Simulation summary

monoclinic WTiSn2Se8 [C2/m, no. 12] (fixed WTiSn2S8 cell) was studied in DFT (r2SCAN), where its density of electronic states g(E) within roughly 0.4 eV on either side of the Fermi level equals 0.423 states/eV per atom.
orthorhombic V11Mn [Immm, no. 71] was studied in r²SCAN+rVV10, where its calculated E_gap equals 0.0 eV.
tetragonal Zr2Ti4TaMoGe4 [I4mm, no. 107] was studied in DFT-PBEsol, where its a-axis length equals 5.186 Å, its c lattice constant equals 14.68 Å, its calculated density equals 7.918 g cm⁻³ and its mean nearest-neighbor separation equals 2.647 Å.
Ni7Sb [Fm-3m] was studied in DFT-PBEsol, where its average volume per atom equals 11 A^3/atom.
Within DFT-PBEsol, HfTi2C4 [Immm] is found to have a ΔH_f of -0.2 eV atom⁻¹.
Within PBEsol+SOC, hexagonal YGaSn [P6/mmm, no. 191] is found to have a density of electronic states g(E) within roughly 0.2 eV on either side of the Fermi level of 0.463 states/eV per atom.
Within WC, tetragonal titanium(III) oxyfluoride (TiOF) [P41212, no. 92] is found to have a magnetization M of 0.3 Bohr magnetons per atom.
TaNb2VN4 [Pmm2] was studied in WC, where its ΔH_f equals -1.6 eV atom⁻¹.
Within HSE06+BSE, tetragonal CHN is found to have an exciton binding energy (lowest direct state) of 4.711 eV, an energy of the lowest optically active exciton of 5.003 eV and a refractive index at λ = 589 nm from the Bethe–Salpeter equation of 1.597.
monoclinic Zr2MoSi2 [C2/m, no. 12] was studied in DFT-PBEsol, where its density of electronic states g(E) within roughly 0.2 eV on either side of the Fermi level equals 0.512 states/eV per atom, its polycrystalline shear modulus in the Voigt-Reuss-Hill approximation equals 89.06 GPa, its Young's modulus (Voigt–Reuss–Hill average) equals 225.8 GPa, its Voigt-Reuss-Hill Poisson ratio ν_VRH equals 0.267, its polycrystalline P-wave velocity equals 6.578 km/s and its transverse acoustic velocity v_T in polycrystalline form equals 3.706 km/s.
rhombohedral tin monoselenide (SnSe) [R-3m, no. 166] was studied in r²SCAN+rVV10, where its ΔH_f equals -0.4 eV atom⁻¹. Measurements on SnSe (Pnma) find a formation enthalpy of -88.7 kJ/mol (298.15 K).
orthorhombic NaAgTe [Cmme, no. 67] was studied in hybrid DFT (HSE06), where its calculated E_gap equals 2.5 eV.
trigonal SrCu2GeS4 [P3221, no. 154] (under uniaxial strain of +1.5% in the [11-20] direction) was studied in DFT (r2SCAN), where its average volume per atom equals 21 A^3/atom. Experiment gives unstrained SrCu2GeS4 (P32) a volume of 20.81 Å³/atom (diffraction).
tetragonal Ti8Rh [I4/mmm, no. 139] was studied in BEEF-vdW, where its ΔH_f equals -0.1 eV atom⁻¹.
Within r²SCAN+D3(BJ), ZrPtSe3Te [Cm] (at 1.5 GPa) is found to have a density of electronic states g(E) within roughly 0.2 eV on either side of the Fermi level of 0.209 states/eV per atom.
Within MACE-MPA-0 (machine-learned potential), tetragonal Ca2SnMg2Se5 [I4mm, no. 107] is found to have a ΔH_f of -1.3 eV atom⁻¹.
trigonal Ag3In2 [P-3m1, no. 164] was studied in BEEF-vdW (remark: doubtful: it includes the strain energy of another functional's geometry), where its ΔH_f equals 0.1 eV atom⁻¹.
Within AM05, rhombohedral NaRhCl6 [R-3, no. 148] (remark: doubtful: the cells may be in different spin or electronic states, so their differences needn't come from the stated change) is found to have a density of electronic states g(E) within roughly 0.2 eV on either side of the Fermi level of 0.979 states/eV per atom.
wurtz-kesterite Li2ZnSnS4 was studied in r²SCAN+rVV10, where its electron effective mass equals 0.42 m0.
Within DFT (r2SCAN), CrNi2In [Pm-3m] is found to have a magnetization M of 0.7 Bohr magnetons per atom.
Within hybrid DFT (HSE06), tetragonal ScB4As5 [I-4, no. 82] is found to have a ΔH_f of 0.0 eV atom⁻¹.
rock-salt InSb [Fm-3m] was studied in DFT (r2SCAN) (remark: without LO-TO splitting), where its top zone-centre optical mode equals 101 cm-1. When InSb (zinc blende, F-43m) is measured, the highest zone-centre phonon is 180 cm⁻¹ (Raman spectroscopy).
Within DFT-PBEsol, monoclinic Pb3Zn2Te5 [Cm, no. 8] is found to have a calculated minimum direct band gap of 0.216 eV.
triclinic C16H22Se8 [P-1, no. 2] was studied in r²SCAN+D3(BJ), where its electron effective mass equals 1.17 m0.
orthorhombic sodium selenate (Na2SeO4) [Cmcm, no. 63] was studied in revTPSS (remark: doubtful: it includes the strain energy of another functional's geometry), where its ΔH_f equals -1.3 eV atom⁻¹. Experimentally, Na2SeO4 (Fddd) has a formation enthalpy of -1069 kJ/mol (298 K).
Within hybrid DFT (HSE06), tetragonal strontium orthoplumbate (Sr2PbO4) [I4/mmm, no. 139] is found to have a calculated E_gap of 2.5 eV. As measured, Sr2PbO4 (Pbam) has an optical gap of 1.75 eV (roughly, at room temperature, by diffuse reflectance, on a powder).
Within PET-OMAD-S (machine-learned potential), orthorhombic IrCu2Al4 [Cmmm, no. 65] (6 GPa) is found to have an average volume per atom of 14 A^3/atom.
Within DFT (r2SCAN), tetragonal Ti2Cu3 [P4/nmm, no. 129] ((001) in-plane biaxial strain of +3.6%) is found to have a strain along the (001) plane normal of -2.931 %.
Within r²SCAN-L, tetragonal Pd6SbTe2 [I4mm, no. 107] (7.5 GPa) is found to have a calculated E_gap of 0.0 eV.
cubic CrAl [Pm-3m, no. 221] was studied in MACE-MPA-0 (machine-learned potential), where its polycrystalline shear modulus in the Voigt-Reuss-Hill approximation equals 66.19 GPa, its Young's modulus (Voigt–Reuss–Hill average) equals 167.2 GPa and its Voigt-Reuss-Hill Poisson ratio ν_VRH equals 0.263.
triclinic C20H10N2 [P-1, no. 2] (4 GPa) was studied in RS-DDH, where its calculated E_gap equals 1.7 eV.
cubic Co7Al [Fm-3m, no. 225] ((001) in-plane biaxial strain of +0.75%) was studied in DFT-PBEsol, where its calculated density equals 8.566 g cm⁻³, its mean nearest-neighbor separation equals 2.463 Å, its smallest first-neighbour distance of aluminum equals 2.463 Å, its maximum distance from Al to its first-shell neighbors equals 2.484 Å and its strain along the (001) plane normal equals -0.967 %.